Simulation summary

With r2SCAN, we obtain for intermetallic Sr2Au8Bi in C2/m, #12 a real relative permittivity (n² − k²) at 633 nm of -9.2 and an imaginary part of the dielectric function at 633 nm of 17. Calculations on OsGe2 in C2/m with r2SCAN yield a d_NN(Ge–Ge) of 2.39 Å and an Os–Ge nearest-neighbor distance of 2.51 Å. Calculations on sodium silver fluoride (Na2AgF4) in P21/c, #14 with r2SCAN yield a cell volume per atom of 13.5 Å3/atom. Calculations on intermetallic ScPd2 in Pnma, #62 with r2SCAN yield a Sc–Pd nearest-neighbor distance of 2.73 Å. With HSE06, we obtain for HfFe5B2 in Immm a calculated energy gap of 0.00 eV. With r²SCAN+rVV10, we obtain for intermetallic YbMg2Bi2 in P-3m1, #164 a cell volume per atom of 29.2 Å3/atom. In the lab, it shows a volume of 29.57 Å³/atom (173 K, diffraction). Calculations on Pd5AgGe in P4/mmm with r2SCAN yield a Pd–Ge nearest-neighbor distance of 2.48 Å, a Pd–Ag nearest-neighbor distance of 2.83 Å and a d_NN(Pd–Pd) of 2.83 Å. Calculations on Tl2VF5 in C2/c with r²SCAN+U yield an n-type DOS effective mass of 18 m_e, a 300 K effective density of conduction-band states N_C of 1.8e+21 cm⁻³, an energy of the next same-spin conduction band above the lowest conduction band of 0.70 eV, a hole effective mass of 22 m_e, a hole DOS mass m_dh of 16 m_e and an effective valence band density of states (300 K) of 1.6e+21 cm⁻³. Calculations on intermetallic TbRhIn5 in P4/mmm, #123 with r2SCAN (remark: metallic, and in good metals electrons carry most of the heat) yield a B/G ratio of 2.00, a compressional wave velocity of 3.91 km/s, a shear wave velocity of 2.14 km/s, a Debye sound velocity v_D of 2.39 km/s, a Debye temperature θ_D of 251 K and an amorphous limit of the lattice thermal conductivity of 0.57 W/m·K. Calculations on intermetallic Fe2Pd8Ag in C2/m, #12 with r2SCAN yield a Fe–Pd nearest-neighbor distance of 2.61 Å and a Pd–Ag nearest-neighbor distance of 2.72 Å. With r2SCAN, we obtain for intermetallic Sc4Ir3Pd in P4/mmm, #123 an electric field gradient V_zz at Sc of 1.05 ×10²¹ V/m², a Sc-site field-gradient asymmetry parameter of 0.04, a magnitude of C_Q(Sc) of 5.57 MHz, a highest pure quadrupole resonance frequency of scandium of 1.19 MHz, an electric field gradient V_zz at Pd of 1.70 ×10²¹ V/m² and a Pd-site field-gradient asymmetry parameter of 0.00. With HSE06, we obtain for Au2CaSiTe4 in I222, #23 a calculated minimum direct band gap of 1.04 eV, a calculated band gap with SOC of 1.01 eV and a calculated direct gap E_g,dir with spin-orbit coupling included of 1.02 eV. With r2SCAN, we obtain for scandium iridium phosphide (Sc3Ir7P4) in C2/m, #12 a stiffness matrix element C46 of -11.0 GPa. Calculations on intermetallic Mg3IrSn3 in P63/mmc, #194 with r2SCAN yield a volume-normalised absorption cross-section of a small spherical particle in water over 400–700 nm of 14 μm²/μm³ and a volume-normalised absorption cross-section of a small spherical particle in water over 700–1350 nm of 3.4 μm²/μm³. Calculations on TaMnCoRu in F-43m with r2SCAN yield an orbital-resolved DOS at E_F for Ta 5d (eV⁻¹ per Ta atom) of 0.29, an orbital-resolved DOS at E_F for Mn 3d (eV⁻¹ per Mn atom) of 0.14, an orbital-resolved DOS at E_F for Co 3d (eV⁻¹ per Co atom) of 0.14 and an orbital-resolved DOS at E_F for Ru 4d (eV⁻¹ per Ru atom) of 0.13. With r²SCAN+rVV10, we obtain for aluminum chromium telluride (AlCrTe4) in P2/m, #10 a formation energy per atom of -0.31 eV/atom. Calculations on RaYAgS3 in C2/m with r²SCAN+rVV10 yield an electron effective mass of 0.48 m_e. With r²SCAN shifted to the HSE06 gap, we obtain for calcium aluminum nitride (Ca3Al3N5) in P-1, #2 an energy at which direct absorption first reaches 1 per micrometre of 4.13 eV, a calculated blueshift of the absorption onset from the bandgap of 0.33 eV, an energy at which direct absorption first reaches 10 per micrometre of 4.60 eV, a 589 nm absorption coefficient due to k-conserving transitions of 0.00 per μm and a photovoltaic efficiency limit of a 0.5 μm film from direct optical transitions of 0.0 %. With r²SCAN+rVV10, we obtain for NiSb2Se4 in C2/m a compression modulus of 29 GPa. Calculations on Y12Ni6In in Im-3 with r2SCAN yield an electron count per formula unit in the interstitial region of 1.35. Calculations on C11H11FN2OS in P-1, #2 with r²SCAN+rVV10 yield a magnitude of C_Q(S) of 35.8 MHz, a highest pure quadrupole resonance frequency of sulfur of 19.2 MHz, an electric field gradient V_zz at F of 27.2 ×10²¹ V/m² and a F-site field-gradient asymmetry parameter of 0.15. Calculations on intermetallic Ca2Zn3InGa4 in P-4m2, #115 with r2SCAN yield a Zn–Ga nearest-neighbor distance of 2.44 Å, an In–Ga nearest-neighbor distance of 2.69 Å and a Ca–Zn nearest-neighbor distance of 3.19 Å. Calculations on potassium copper magnesium fluoride (K2Cu3MgF12) in R-3m, #166 with HSE06 yield a calculated energy gap of 0.00 eV. With r2SCAN, we obtain for Na3CuO2 in Ibam an E_hull of 7 meV per atom, an atomization energy per atom of 3.37 eV/atom and a mass density of 3.39 g/cc.